First-principles data

r²SCAN gives SiO₂ (silicon dioxide) (I4̄2d, No. 122) (+2% axial strain in the [110] direction) (remark: without LO-TO splitting) a highest zone-center phonon of 1138 cm⁻¹. As measured, unstrained SiO2 (rutile (stishovite), P42/mnm) has a highest zone-centre phonon of 967 cm⁻¹ (Raman scattering).
GGA-PBEsol gives IrCdF₆ (R3̄, No. 148) an elastic constant C13 of 24.45 GPa, an elastic constant C33 of 55.42 GPa, an elastic constant C44 of 25.75 GPa, a largest spin moment on one atom of 0.552 μB, a Poisson's ratio (Hill average) of 0.266 and a longitudinal speed of sound in a polycrystal of 2.626 km/s.
r2SCANh predicts that CdLiNaO₂ (P3m1, No. 156) (+3% (112̄0) biaxial strain, out-of-plane dimension fixed) has a calculated smallest direct gap of 2.092 eV.
GGA-PBEsol gives RhAg2 (I4/mmm) an elastic constant C12 of 109.5 GPa, an elastic constant C13 of 131.7 GPa, an elastic constant C33 of 196.8 GPa, an elastic constant C44 of 68.89 GPa, a largest spin moment on one atom of 0.292 μB and a Drude plasma energy (mean over directions) of 5.838 eV.
HSE06 gives Cu₄YMg (F4̄3m, No. 216) a formation energy of -0.23 eV per atom.
GGA-PBEsol gives rutile WO2 (P42/mnm) (-0.5% biaxial strain in the (100) plane) a volume of 10.9 Å³ per atom. Measurements on unstrained WO2 (P21/c) find a volume of 11.09 Å³/atom (diffraction).
r²SCAN predicts that ZrRhAl2 (Cmcm) has a lattice constant a of 4.169 Å, a lattice constant b of 9.714 Å, a lattice constant c of 6.651 Å, a density of 6.118 g/cm³ and a mean distance to the nearest neighbour of 2.553 Å.
GGA-PBEsol predicts that Be₂KBO₃F₂ (R32, No. 155) ((101̄0) in-plane biaxial strain of -2.25%) has a volume of 11.4 Å³ per atom. Experimentally, unstrained Be2KBO3F2 (R32) has a volume of 11.78 Å³/atom (diffraction).
r2SCAN+D3(BJ) predicts that Mo₄Se₅STe₂ (P1, No. 1) (remark: without LO-TO splitting) has a highest zone-center phonon of 383 cm⁻¹.
optB88-vdW gives Sn₂GaZnBa (I4̄m2, No. 119) (remark: doubtful: it includes the strain energy of another functional's geometry) a formation energy of -0.36 eV per atom.
r²SCAN predicts that IrB (iridium monoboride) (I4₁md, No. 109) has a density of states within about 0.2 eV of the Fermi level of 0.361 states/eV per atom, a mean Fermi velocity of 3.640 10⁵ m/s, a Drude plasma energy (mean over directions) of 3.846 eV, a Drude plasma energy (along c) of 4.811 eV, a resistivity times mean free path, ρλ (mean over directions) of 15.90 10⁻¹⁶ Ω m² and a resistivity times mean free path, ρλ (in the basal plane) of 19.43 10⁻¹⁶ Ω m².
r²SCAN predicts that Hf₃Se (Cmcm, No. 63) (remark: without LO-TO splitting) has a highest zone-center phonon of 208 cm⁻¹.